{"compound": "silicon carbide (SiC)", "space_group": "Cm, #8", "method": "GFN1-xTB (tight binding)", "remark": "doubtful: it relaxed to a cell whose proportions differ from the given one's by over 8%", "atomic volume [Å3/atom]": 11.2, "expt.": "SiC (24-layer polytype, R3m): volume = 10.37 Å³/atom (diffraction)"}
{"compound": "potassium bromide (KBr)", "space_group": "Fm-3m, #225", "system": "keeping the KI lattice", "method": "PBE+D3(BJ)", "VRH shear modulus G [GPa]": 7.10, "isotropic Young's modulus in the Voigt–Reuss–Hill (VRH) scheme [GPa]": 16.67, "elastic stiffness constant C11 [GPa]": 17.77, "elastic stiffness constant C12 [GPa]": 3.88, "elastic stiffness constant C44 [GPa]": 7.21, "expt.": "unstrained KBr (cubic, Fm-3m): Young's modulus = 26.9 GPa (single crystal); unstrained KBr (rock salt, Fm-3m): shear modulus = 7.9 GPa (single crystal, 300 K, Hill average of single-crystal constants, ultrasonic pulse)"}
{"compound": "GaAuGeSe4", "space_group": "I-4, #82", "system": "+4.5% shear, axes [001] and [100]", "method": "DFT (PBE)", "strain energy [meV atom⁻¹]": 3.856, "shear component of the stress tensor [GPa]": 1.064}
{"compound": "CuAlSiSe4", "space_group": "I-4", "method": "DFT (PBE)", "formation energy [eV atom⁻¹]": -0.54}
{"compound": "SrTiO3", "space_group": "Pm-3m", "system": "on the lattice of SrHfO3", "method": "PET-MAD-S 1.6+D3(BJ) (machine-learned potential)", "B0 [GPa]": 89, "expt.": "unstrained SrTiO3 (Pm-3m): bulk modulus = 176 GPa"}
{"compound": "Sb2POI", "space_group": "P4/nmm, #129", "method": "RPBE", "remark": "doubtful", "average DOS within approximately ±0.2 eV of the Fermi level [states/eV per atom]": 0.076}
{"compound": "PtLi2H4", "space_group": "I4/mmm, #139", "method": "DFT (PBE)", "CBM effective mass [m₀]": 0.37}
{"compound": "GaBAsSb", "space_group": "R3m, #160", "method": "MACE-MPA-0 (machine-learned potential)", "remark": "without LO-TO splitting", "maximum zone-center phonon frequency (no LO-TO splitting) [1/cm]": 488}
{"compound": "Cu3Ni2", "space_group": "C2/m, #12", "system": "-4.5% (001) biaxial strain, out-of-plane dimension fixed", "method": "EAM (force field)", "strain energy [meV atom⁻¹]": 60.22, "avg. in-plane stress (+ = tension) [GPa]": -20.93}
{"compound": "In8GeSiO16", "space_group": "P-1", "system": "at 4 GPa", "method": "HSE06@PBE", "calculated smallest valence-to-conduction band gap at the same k-point [eV]": 2.870}
{"compound": "calcium nitride hydride (Ca2NH)", "space_group": "P-3m1, #164", "system": "-2% uniaxial strain parallel to [0001]", "method": "DFT (PBEsol)", "total (electronic + ionic) dielectric constant": 16.2}
{"compound": "YAlTaNbO8", "space_group": "P2", "method": "mBJ", "calculated bandgap energy [eV]": 4.25}
{"compound": "GaAlN2", "space_group": "Cm", "method": "SevenNet-l3i5 (machine-learned potential)", "atomic volume [Å3/atom]": 11.2}
{"compound": "LuPb2AsO6", "space_group": "P4/mmm", "method": "DFT (PBEsol)", "a-axis lattice constant [Å]": 4.135, "c lattice constant [Å]": 7.819, "ρ_calc [g/cm³]": 9.443, "⟨dNN⟩ [Å]": 2.120}
{"compound": "ordered Ga0.5Al0.5P0.5Sb0.5", "space_group": "Pmm2, #25", "method": "DFT (PBE)", "remark": "without LO-TO splitting", "maximum zone-center phonon frequency (no LO-TO splitting) [1/cm]": 382}
{"compound": "GeBiSb3Te7", "space_group": "P3m1, #156", "method": "DFT-LDA", "formation energy [eV atom⁻¹]": -0.13}
{"compound": "MgZnTe2", "space_group": "P3m1", "system": "-1.6% biaxial strain in the (0001) plane", "method": "DFT (PBEsol)", "calculated bandgap energy [eV]": 1.33}
{"compound": "KFeHfF7", "space_group": "Cmcm", "method": "DFT (r2SCAN)", "maximum site-projected spin moment [μB]": 3.730}
{"compound": "SrAsFeMnO6", "space_group": "R3", "method": "DFT (PBE)", "maximum site-projected spin moment [μB]": 3.761}
{"compound": "Fe2Ti2Ba2As4O", "space_group": "I4/mmm, #139", "system": "under biaxial strain of +3.6% in the (001) plane", "method": "DFT (PBE)", "remark": "doubtful", "a-axis lattice constant [Å]": 4.179, "c lattice constant [Å]": 26.00, "ρ_calc [g/cm³]": 5.835, "⟨dNN⟩ [Å]": 2.549, "min. O–1NN distance [Å]": 2.090, "maximum first-shell O–neighbour separation r_max [Å]": 2.090, "expt.": "unstrained Fe2Ti2Ba2As4O (I4/mmm): a = 4.028, c = 27.344 Å (298 K, diffraction)"}
{"compound": "HfSn3O8", "space_group": "Pmmm", "method": "PET-OMat-S (machine-learned potential)", "atomic volume [Å3/atom]": 12.7}
{"compound": "ordered In0.125Ga0.875P0.625As0.375", "space_group": "Cm, #8", "system": "+2% uniaxial strain parallel to [010]", "method": "MACE-MPA-0 (machine-learned potential)", "atomic volume [Å3/atom]": 22.8}
{"compound": "ordered In0.5Ga0.5P0.5As0.5", "space_group": "R3m, #160", "system": "under biaxial strain of -1.5% in the (0001) plane", "method": "DFT (PBE)", "lowest zone-center optical phonon frequency (negative if imaginary) [1/cm]": 55.96}
{"compound": "WSi", "space_group": "Cmmm, #65", "method": "LAK", "atomic volume [Å3/atom]": 14.6}
{"compound": "wurtzite gallium antimonide", "space_group": "P63mc, #186", "system": "under biaxial strain of -0.5% in the (0001) plane", "method": "DFT (PBEsol)", "a-axis lattice constant [Å]": 4.286, "c lattice constant [Å]": 7.111, "ρ_calc [g/cm³]": 5.622, "⟨dNN⟩ [Å]": 2.634, "min. Ga–1NN distance [Å]": 2.634, "maximum first-shell Ga–neighbour separation r_max [Å]": 2.653, "expt.": "unstrained GaSb (cubic, F-43m): density = 5.61 g/cm³"}
{"compound": "ordered Mg0.75Zn0.25O", "space_group": "Pmm2, #25", "system": "+1.5% (010) biaxial strain, out-of-plane dimension fixed", "method": "DFT (PBEsol)", "total (electronic + ionic) dielectric constant": 8.9}
{"compound": "PbSnZnCl6", "space_group": "P312, #149", "method": "DFT (r2SCAN)", "atomic volume [Å3/atom]": 26.6}
{"compound": "Nb3Te4", "space_group": "P63/m, #176", "method": "rSCAN", "remark": "doubtful: it includes the strain energy of another functional's geometry", "formation energy [eV atom⁻¹]": -0.56}
{"compound": "CuNiHf2", "space_group": "Amm2, #38", "system": "under biaxial strain of +1.6% in the (010) plane", "method": "DFT (PBEsol)", "maximum first-shell Hf–neighbour separation r_max [Å]": 2.779}
{"compound": "ordered Mg0.5Zn0.5Se", "space_group": "R3m, #160", "method": "LDA (VWN)", "directionally averaged hole effective mass (harmonic mean) [m₀]": 0.293}
{"compound": "Sn2CGe", "space_group": "P-4m2", "method": "rev-vdW-DF2", "remark": "doubtful: it includes the strain energy of another functional's geometry", "formation energy [eV atom⁻¹]": 0.62}
{"compound": "α-gallium fluoride", "method": "PET-OMat-S (machine-learned potential)", "atomic volume [Å3/atom]": 12.5, "expt.": "volume = 11.77 Å³/atom (293 K, diffraction)"}